Calculated properties

At the r²SCAN level, AuCuO2 (space group R-3m, No. 166) shows an E_form of 0.0 eV per atom.

At the PET-MAD-S 1.6 (machine-learned potential) level, Pb3Ge5 (space group Cm, No. 8) shows a Voigt–Reuss–Hill shear modulus of 22.06 GPa and a VRH-averaged elastic modulus E of 57.40 GPa.

According to PET-OMat-S (machine-learned potential), TaNbS5 (space group Amm2) has an E_form of -0.6 eV per atom.

According to PET-MAD-S 1.6 (machine-learned potential), SnSi2CGe2 (space group Cm, No. 8) ((001) biaxial strain, ε = +1.2%) has a volume per atom of 19 A^3/atom.

At the LAK level, Li2PbSi (space group P6_3/mmc, No. 194) shows a volume per atom of 24 A^3/atom.

According to GGA-PBE, ordered Hf0.5Ti0.5B (space group P2_1/m, No. 11) ((001) biaxial strain, ε = +0.5%) has a theoretical band gap of 0.0 eV.

According to GGA-PBEsol, cubic perovskite BaMoO3 (under biaxial strain of +2% in the (110) plane, other dimensions fixed) (remark: doubtful: the k-mesh, or the interpolation on it, may be too coarse) has an electronic density of states near the Fermi level (within about 0.2 eV) of 0.399 states/eV per atom.

According to PET-OMAD-S (machine-learned potential), SnBiSbTe4 (space group I-4m2, No. 119) has a lowest zone-center optical phonon frequency (negative if imaginary) of -56.16 cm-1.

At the GGA-PBE level, strontium gallium tantalate (Sr2GaTaO6) (space group C2/m, No. 12) (in the unit cell of Sr2InTaO6) shows a theoretical lowest direct bandgap of 3.433 eV.

At the r²SCAN level, NaMoSO (space group R3m, No. 160) ((0001) biaxial strain, ε = +2%) shows an electronic density of states near the Fermi level (within about 0.2 eV) of 0.426 states/eV per atom, a mean Fermi speed of 4.502 10⁵ m/s, an E_strain of 7.134 meV per atom and an average in-plane stress (tensile positive) of 4.006 GPa.

According to r2SCAN+rVV10, Pb3HgO4 (space group P4/mmm, No. 123) has a lowest zone-center optical phonon frequency (negative if imaginary) of -225.1 cm-1.

At the GGA-PBE level, a sheet of NbPtS4 (+1.2% biaxial strain in its plane) (remark: doubtful: the average over energy may be far from the value at the Fermi level itself, and can even change the other way) shows an electronic density of states near the Fermi level (within about 0.2 eV) of 0.595 states/eV per atom.

According to LDA, Sc2YAl2N5 (space group R-3m) has an E_form of -1.9 eV per atom.

According to GGA-PBEsol, VNbN2 (space group P-6m2) (+1% biaxial strain in the (11-20) plane) has a density of states at the Fermi level of 0.304 states/eV per atom and a mean Fermi speed of 3.131 10⁵ m/s.

Measurements on Cu2O (Pn-3m) find a volume of 12.96 Å³/atom (diffraction). At the LDA level, cuprite (copper(I) oxide) shows a volume per atom of 12 A^3/atom.

At the GGA-PBEsol level, Pd3AgCuIn (space group P3m1) shows a density of 11.03 g/cm³, a mean nearest-neighbour (NN) spacing of 2.656 Å, a unit cell dimension a of 4.406 Å, a c of 5.423 Å and an average distance from the Pd site to the atoms in its nearest-neighbour shell of 2.837 Å.

According to GGA-PBEsol, La2PtAuAl6 (space group Cm, No. 8) (under 1 GPa pressure) (remark: doubtful) has an electronic density of states near the Fermi level (within about 0.2 eV) of 0.366 states/eV per atom.

Experiment gives AlYO3 (P63/mmc) a volume of 12.34 Å³/atom (diffraction). According to r²SCAN, AlYO3 (space group P3m1, No. 156) has a volume per atom of 12 A^3/atom.

At the MACE-MPA-0 (machine-learned potential) level, Cd2ScAl3O8 (space group R-3m, No. 166) shows an E_form of -2.7 eV per atom.

At the GGA-PBE level, hafnium germanate (HfGeO4) (space group P-4m2, No. 115) (in the unit cell of HfSnO4) shows a lowest zone-center optical phonon frequency (negative if imaginary) of -75.51 cm-1.

According to SevenNet-l3i5 (machine-learned potential), ordered Mg0.5Zn0.5GeO3 (space group R3, No. 146) has a Voigt–Reuss–Hill shear modulus of 70.57 GPa, a VRH-averaged elastic modulus E of 184.7 GPa, a C11 of 316.5 GPa, a C12 of 133.6 GPa, a C13 of 78.63 GPa and a C33 of 254.7 GPa.

At the GGA-PBE level, SbAl5P3As3 (space group Cm) shows a volume per atom of 23 A^3/atom.

At the PBE+U level, NaCdNi2F7 (space group Imma, No. 74) shows a volume per atom of 13 A^3/atom.

According to SevenNet-l3i5 (machine-learned potential), BaSrCuO3 (space group Imm2, No. 44) (under biaxial strain of -2.25% in the (001) plane, other dimensions fixed) has an E_strain of 10.89 meV per atom and an average in-plane stress (tensile positive) of -5.041 GPa.

At the SCAN level, Ba2NbZrO6 (space group P4/mmm) shows a density of states at the Fermi level of 0.228 states/eV per atom.

According to GGA-PBEsol, GeSi11 (space group Pmm2, No. 25) (uniaxial ε_[010] = +3%, ε⊥ = 0) (remark: without LO-TO splitting) has a highest Γ-point phonon frequency of 495 cm-1.

According to GGA-PBEsol, KSrZrNbO6 (space group F-43m, No. 216) has an E_form of -3.0 eV per atom.

According to GGA-PBE, RuNbN2 (space group P4/mmm, No. 123) (under 9 GPa pressure) has a ΔV/V0 of -2.729 %.

Measurements on MnO (phase not stated) find an ordered moment of 4.58 μB (for Mn, type-II antiferromagnetic phase). At the GGA-PBE level, manganese monoxide (MnO) (space group P4_2/mmc, No. 131) (remark: not the ground state) shows an electronic density of states near the Fermi level (within about 0.2 eV) of 0.513 states/eV per atom, a mean Fermi speed of 2.913 10⁵ m/s, a spin polarisation near the Fermi level of 16.85 % and a largest local spin magnetic moment μ_spin of 3.273 μ_B.

According to MACE-MPA-0 (machine-learned potential), NdFe3B4 (space group Pm) has a lowest zone-center optical phonon frequency (negative if imaginary) of 115.3 cm-1.

At the GGA-PBEsol level, FeMn3Zn4 (space group P4/mmm, No. 123) ((001) biaxial strain, ε = +1%) shows a strain perpendicular to the (001) plane of -1.380 %.

According to RPBE, SnWO5 (space group Pm) (remark: doubtful: it includes the strain energy of another functional's geometry) has an E_form of -1.6 eV per atom.